crystal; space group; system; functional; remark; result; observed
delta-titanium mononitride; -; -; optB88-vdW; -; "C44 166.9 GPa; Poisson's ratio (Hill) 0.228; longitudinal wave speed cL in a polycrystal 10.08 km/s; transverse sound velocity vt of the polycrystalline aggregate 5.984 km/s; elastic-constant Debye temperature TD 927.4 K"; C44 = 163 GPa (cubic), Poisson's ratio = 0.222 (ceramic, hot isostatically pressed at 180 MPa, about 99.3% dense, vibrating discs), longitudinal speed of sound = 9.4 km/s (Brillouin scattering), transverse speed of sound = 5.72 km/s (Brillouin scattering), Debye temperature = 636 K (B1, calorimetric, computed per mole of metal atoms only, low-temperature specific heat)
ordered Ga0.75Al0.25N; No. 6; under 10 GPa pressure; DFT-PBEsol; -; "cell parameter a 5.061 angstrom; unit-cell edge length b 3.115 angstrom; c-axis lattice parameter 5.391 angstrom; calculated density 5.708 g/cm3; ⟨dNN⟩ 1.889 angstrom; shortest bond length from Al to its first coordination sphere 1.865 angstrom"; -
B20 RuGe; P213; +1.5% biaxial strain in the (001) plane, other dimensions held; MACE-MPA-0+D3(BJ) (machine-learned potential); without LO-TO splitting; highest Γ-point phonon frequency 281 1/cm; -
Ba2CaZr3O9; No. 65; constrained to the Ba2CaTi3O9 lattice; DFT-HSE06; -; calculated band gap 5.01 eV; -
TiCrCo2Sb2; R3m; -; DFT-PBEsol; -; "D(E) averaged from about 0.2 eV below to about 0.2 eV above EF 0.558 states/eV per atom; spin polarization near the Fermi level 99.96 %; maximum local spin moment 2.431 μ_B"; -
ordered Hf0.125Ti0.875Si; No. 47; -; DFT-PBEsol; -; D(E) averaged from about 0.4 eV below to about 0.4 eV above EF 0.589 states/eV per atom; -
TaNiSi; No. 216; -; PET-OMat-S (machine-learned potential); -; "longitudinal wave speed cL in a polycrystal 5.370 km/s; transverse sound velocity vt of the polycrystalline aggregate 2.575 km/s; elastic-constant Debye temperature TD 348.9 K"; -
ZrSi5N8; No. 82; -; DFT-PBE; -; mean atomic volume 10.7 Å³/atom; -
ordered NiGe0.25Si0.75; No. 146; -; PET-OMat-S (machine-learned potential); -; bulk modulus B 163 GPa; -
ordered Sn0.25Ge0.125Si0.625; No. 35; -; SCAN; -; hole conductivity effective mass (directional harmonic mean) 0.158 m₀; -
ordered Ba0.25Ca0.75; No. 225; -; MACE-MPA-0 (machine-learned potential); -; mean atomic volume 46.4 Å³/atom; -
GaAl2N3; No. 156; -; DFT (LDA); -; mean atomic volume 10.5 Å³/atom; -
BeZnSeTe; P3m1; -0.75% biaxial strain in the (0001) plane; DFT-PBE; -; lattice strain Δd/d0 of the (0001) planes 0.307 %; -
SnPtS2Se2; No. 6; -; MACE-MPA-0+D3(BJ) (machine-learned potential); without LO-TO splitting; highest Γ-point phonon frequency 306 1/cm; -
Li3Ga2FeS6; -; isolated sheet; DFT-PBE; "not the ground state; doubtful: it includes the strain energy of another functional's geometry"; formation energy -0.73 eV/atom; -
rhombohedral Sb; R-3m; -; PET-OMat-S (machine-learned potential); -; mean atomic volume 32.0 Å³/atom; volume = 30.20 Å³/atom (diffraction)
MgZnO2; I-42d; +1% biaxial strain in the (100) plane, other dimensions held; DFT-PBEsol; -; low-frequency dielectric constant 7.7; -
HfTi2TaO8; No. 47; -; DFT-PBE; -; maximum local spin moment 0.258 μ_B; -
InGaAl2N4; No. 187; under 8 GPa pressure; HSE06@PBE; -; calculated band gap 2.73 eV; -
ZnBi2TiO6; No. 146; -; DFT-r2SCAN; -; electron effective mass 1.36 m₀; -
Ge6TeS2Se3; No. 8; -; PET-OMAD-S (machine-learned potential); -; bulk modulus B 31 GPa; -
tin ditelluride (SnTe2); No. 164; -; PBE+D3(BJ); -; "D(E) averaged from about 0.2 eV below to about 0.2 eV above EF 0.537 states/eV per atom; average vF 9.160 10⁵ m/s"; -
AgAl; No. 59; -; DFT-PBE; -; softest optical mode frequency at q = 0 (negative if unstable) 91.18 1/cm; -
Mg3FeB8; Cmmm; +1.5% biaxial strain in the (001) plane; DFT-PBE; -; "longest B–neighbour distance in the first coordination sphere 1.808 angstrom; lattice strain Δd/d0 of the (001) planes -0.354 %"; -
ZnPt; No. 198; -; DFT-PBEsol; -; "calculated density 15.04 g/cm3; ⟨dNN⟩ 2.550 angstrom; cell parameter a 4.863 angstrom; average distance from the Zn site to its 7 nearest neighbors 2.605 angstrom"; -
Sn2C5Si; No. 160; -; PW91; -; mean atomic volume 12.9 Å³/atom; -
In2GaP3; No. 8; -; PBE0@PBE; -; calculated band gap 2.28 eV; -
ordered Nb3In0.5Ga0.5; No. 200; -; DFT-PBEsol; -; "calculated density 8.822 g/cm3; ⟨dNN⟩ 2.615 angstrom; cell parameter a 5.188 angstrom; average distance from the Ga site to its 12 nearest neighbors 2.884 angstrom"; -
Mn6SiGeC2; No. 123; -; DFT-PBE; -; "calculated density 7.055 g/cm3; ⟨dNN⟩ 2.037 angstrom; cell parameter a 3.766 angstrom; c-axis lattice parameter 7.539 angstrom; average distance from the Si site to its 12 nearest neighbors 2.641 angstrom"; -
CdZn2O3; No. 119; ε_biax = +1.5% in the (001) plane; HSE06@PBE; -; calculated Eg^dir 1.753 eV; -
bismuth oxyselenide (Bi2O2Se); No. 139; +4.5% uniaxial deformation along [001]; MS2; -; softest optical mode frequency at q = 0 (negative if unstable) 25.55 1/cm; -
In2V2O3S3; No. 5; ferromagnetically ordered; DFT-PBE; -; "D(E) averaged from about 0.4 eV below to about 0.4 eV above EF 0.391 states/eV per atom; spin polarization near the Fermi level 80.87 %; maximum local spin moment 1.373 μ_B"; -